Simulation summary

With r2SCAN+rVV10, we obtain for orthorhombic ZnCd2Te3 (space group Imm2, #44) a volume of 32.3 Å³/atom.

Calculations on rhombohedral HfLi2TeO6 (space group R3, #146) with r²SCAN yield a volume of 10.6 Å³/atom.

With r2SCAN+rVV10, we obtain for rocksalt PbTe (space group Fm-3m, #225) a volume of 34.2 Å³/atom. Measurements on PbTe (Fm-3m) find a volume of 33.60 Å³/atom (diffraction).

With r²SCAN, we obtain for FeSi-type GaPt a volume of 14.9 Å³/atom.

With r²SCAN, we obtain for Nb2Pd (space group P-3m1) a volume of 17.0 Å³/atom.

Calculations on Ce2RuN3 (space group Immm) with r²SCAN yield a volume of 13.9 Å³/atom.

With r²SCAN, we obtain for tetragonal Au3CsGe (space group P4mm, #99) a volume of 25.2 Å³/atom.

Calculations on Hf3Ir3Ge2Si (space group P-62m) with GGA-PBEsol yield a volume of 15.8 Å³/atom.

With r2SCAN+rVV10, we obtain for monoclinic Sr2Sb2O2Se3 (space group C2/m, #12) a volume of 23.4 Å³/atom. In the lab, Sr2Sb2O2Se3 (P21/c) shows a volume of 24.05 Å³/atom (295 K, diffraction).

With r²SCAN, we obtain for tetragonal ScYLa (space group I4mm, #107) a volume of 32.1 Å³/atom.

With r2SCAN+rVV10, we obtain for orthorhombic HgLiSI (space group Pna21, #33) a volume of 27.9 Å³/atom.

Calculations on orthorhombic Ga2SrO4 (space group Cmcm, #63) with r²SCAN yield a volume of 11.1 Å³/atom. When Ga2SrO4 (P21/c) is measured, the volume is 14.42 Å³/atom (diffraction).

With r²SCAN, we obtain for tetragonal OsCaAsF (space group P4/nmm, #129) a volume of 16.6 Å³/atom.

With r2SCAN+rVV10, we obtain for Y7Ir2Se2 (space group Imm2) a volume of 24.8 Å³/atom.

Calculations on monoclinic HgEr4Pb4S11 (space group C2/m, #12) with GGA-PBEsol yield a volume of 23.9 Å³/atom.

Calculations on trigonal Zn5Lu3K2Ge5 (space group P3m1, #156) with r²SCAN yield a volume of 22.2 Å³/atom.

With HSE, we obtain for cubic HeCa2Si (space group Fm-3m, #225) a volume of 23.9 Å³/atom.

Calculations on orthorhombic CuCa3Na2Sb3 (space group Amm2, #38) with HSE yield a volume of 26.9 Å³/atom.

Calculations on AgCdScI6 (space group P1) with r2SCAN+rVV10 yield a volume of 36.0 Å³/atom.

Calculations on orthorhombic NbSe4 (space group Pccm, #49) with r²SCAN yield a volume of 30.4 Å³/atom.

With r2SCAN+rVV10, we obtain for monoclinic SrS4O13 (space group C2/c, #15) a volume of 14.3 Å³/atom.

Calculations on orthorhombic ZrCuCsTe3 (space group Cmcm, #63) with r2SCAN+rVV10 yield a volume of 31.9 Å³/atom.

Calculations on ThSbTe (space group P4/nmm) with GGA-PBE yield a volume of 30.2 Å³/atom.

With HSE06+D3, we obtain for rhombohedral Pb3Se2Br2 (space group R-3m, #166) a volume of 30.3 Å³/atom.

Calculations on orthorhombic ZnCdBa4As4 (space group I222, #23) with r2SCAN+rVV10 yield a volume of 31.3 Å³/atom.

With r²SCAN, we obtain for hexagonal Au2Ba2GeSi (space group P-6m2, #187) a volume of 27.7 Å³/atom.

With r²SCAN, we obtain for tetragonal Sn3O2F2 (space group P-421c, #114) a volume of 22.0 Å³/atom.

Calculations on Sn4Sb5Te3 (space group P-3m1) with r2SCAN+rVV10 yield a volume of 30.1 Å³/atom.

Calculations on Sr3AsN (space group Cmcm) with r2SCAN+rVV10 yield a volume of 26.1 Å³/atom.

With r²SCAN, we obtain for hexagonal MoTiP2 (space group P-6m2, #187) a volume of 14.8 Å³/atom.

Calculations on orthorhombic BiRaO2Br (space group Cmcm, #63) with r2SCAN+rVV10 yield a volume of 24.0 Å³/atom.

With r2SCAN+rVV10, we obtain for trigonal HfPb3SiS7 (space group P-3, #147) a volume of 26.7 Å³/atom.